At the hybrid DFT (HSE06) level, Al1 Ga1 Mg3 Se6 (space group R3m, no. 160) shows a calculated lowest direct bandgap of 0.519 eV. At the hybrid DFT (HSE06) level, cubic indium(III) nitride (-3% (110) biaxial strain) shows a calculated lowest direct bandgap of 0.546 eV, an energy difference ΔE with respect to the unstrained lattice of 24.70 meV/atom and an average of the two in-plane principal stresses (tension taken as positive) of -8.310 GPa. Experimentally, unstrained InN (zincblende, F-43m) has a band gap of 0.61 eV (direct). At the DFT (PBEsol) level, Mg2WAu3 (space group P4/mmm) shows a calculated Eg of 0.00 eV. At the revTPSS level, Cr3 Rb3 S4 Se2 (space group P1, no. 1) shows a largest single-site spin moment (m_max) of 3.028 μ_B. At the DFT (r2SCAN) level, ScGaAl2N4 (space group P3m1) (-0.5% uniaxial strain along [0001]) shows a lowest Γ-point phonon frequency excluding acoustic modes (imaginary reported as negative) of 118.0 cm⁻¹, a direction-averaged lattice contribution to the thermal conductivity at 300 K of 72.96 W/m·K, a lattice thermal conductivity κ⊥ (normal to c) at 300 K of 92.72 W/m·K, a lattice thermal conductivity parallel to c (300 K) of 33.45 W/m·K and an average κL at 300 K (isotopically pure) of 74.60 W/m·K. According to PBEsol0, MnGa2Se4 (space group I-42m) has a largest single-site spin moment (m_max) of 4.489 μ_B. Measurements on MnGa2Se4 (I-4) find an ordered moment of 4.8 μB (for Mn, neutron powder diffraction at 4.2 and 3 K). According to DFT (r2SCAN), Cu4 Te4 Ti1 (space group I4̄2m, no. 121) (under uniaxial strain of +1.5% in the [110] direction, other dimensions fixed) (remark: without LO-TO splitting) has a top zone-centre optical mode of 278 cm⁻¹. At the DFT (r2SCAN) level, PbO2 (space group C2/m) (at 12 GPa) shows a N(E) within ~0.2 eV of EF of 0.166 states/eV per atom. According to optB88-vdW, Pt1 Ru1 (space group P4/mmm, no. 123) has a lowest Γ-point phonon frequency excluding acoustic modes (imaginary reported as negative) of 150.0 cm⁻¹. At the DFT (r2SCAN) level, P3 Sb1 Si2 Zn2 (space group C2, no. 5) (lattice fixed to that of Cd₂Si₂P₃Sb) (remark: doubtful) shows a direction-averaged optical dielectric constant of 11.34 and a n_avg (long-wavelength limit, mean over directions) of 3.368. According to DFT (PBEsol), Ag1 Li1 Se1 (space group Cmme, no. 67) has a polycrystalline shear wave velocity of 1.127 km s⁻¹ and a ΘD (elastic) of 137.7 K. At the rigid-ion Morse (force field) level, rutile SnO2 (space group P42/mnm) (+0.8% uniaxial strain along [110]) shows an energy difference ΔE with respect to the unstrained lattice of 0.921 meV/atom and a σ (uniaxial, tension positive) of 3.038 GPa. According to hybrid DFT (HSE06), Ge1 Mo2 Si7 W2 (space group I4mm, no. 107) has a V/N of 13.5 Å3/atom. According to LAK, Cd1 Si1 (space group Cmcm, no. 63) has a calculated Eg of 0.00 eV. According to HISS, MgHg4S5 (space group I-4m2) has a calculated lowest direct bandgap of 1.373 eV and a harmonic average of the effective mass of holes over crystal directions of 0.324 m_0. At the DFT-LDA level, ordered Ta₀.₂₅Nb₀.₇₅Mo (space group Pmmm, no. 47) shows a N(E) within ~0.2 eV of EF of 0.610 states/eV per atom. At the hybrid DFT (HSE06) level, HfRhAu2 (space group P4/mmm) shows a V/N of 16.9 Å3/atom. At the BEEF-vdW level, ordered Mg₀.₅Zn₀.₅O (space group P4/mmm, no. 123) (-1.5% [110] uniaxial strain) shows a V/N of 10.0 Å3/atom. According to DFT (r2SCAN), wurtzite ZnTe (space group P63mc) (+4.5% uniaxial strain along [0001]) has a V/N of 29.4 Å3/atom. Measurements on unstrained ZnTe (P63mc) find a volume of 27.59 Å³/atom (diffraction). At the hybrid DFT (HSE06) level, Au1 Cu1 Sn1 (space group I4/mmm, no. 139) shows a lowest Γ-point phonon frequency excluding acoustic modes (imaginary reported as negative) of 49.42 cm⁻¹. According to vdW-DF2, B2 Ca1 Ge1 O6 (space group R3̄, no. 148) has an effective mass of electrons of 0.98 m_0. At the AM05 level, Bi1 O2 Y2 (space group I4/mmm, no. 139) (under uniaxial strain of +4.5% in the [100] direction, other dimensions fixed) shows a N(E) within ~0.2 eV of EF of 0.131 states/eV per atom. According to hybrid DFT (HSE06), Sr3FeNb2O9 (space group P-3m1) has a total magnetic moment per atom of 0.27 μ_B/atom. At the hybrid DFT (HSE06) level, Bi1 Ge1 In1 (space group Cm, no. 8) shows an E_f of 0.24 eV atom⁻¹. According to DFT (r2SCAN), Ga2 N5 Sc2 Y1 (space group I4/mmm, no. 139) has an E_f of -1.18 eV atom⁻¹. According to G0W0+BSE, magnesium cyanamide (space group P6₃/mmc, no. 194) has a binding energy of the first direct exciton of 1.228 eV and a BSE refractive index at 589 nm of 1.819. According to hybrid DFT (HSE06), C3 Si1 Ti4 (space group Pm3̄m, no. 221) has a V/N of 11.5 Å3/atom. At the PBE0 level, Li1 Pt1 Ti1 Tl1 (space group F4̄3m, no. 216) shows a calculated lowest direct bandgap of 2.483 eV. At the r2SCAN+D3(BJ) level, 1T-hafnium disulphide (-3% [112̄0] uniaxial strain) shows a calculated lowest direct bandgap of 2.094 eV. At the HSEsol level, Ag1 Co1 Sn4 (space group P4/mmm, no. 123) shows a N(E) within ~0.2 eV of EF of 0.479 states/eV per atom. According to DFT (PBEsol), Ca3 Zn1 (space group Pm3̄m, no. 221) (lattice fixed to that of Ca₃Mg) (remark: doubtful) has a lowest Γ-point phonon frequency excluding acoustic modes (imaginary reported as negative) of 15.47 cm⁻¹. At the PET-OMat-S (machine-learned potential) level, Ag1 Au1 Ni3 Sn1 (space group R3m, no. 160) (remark: doubtful: the cell and its end members may not have kept one structure) shows an energy of mixing ΔE_mix (reference states: AgNi₄Sn and AgAu₄Sn, both in space group F4̄3m) of 37.48 meV/atom.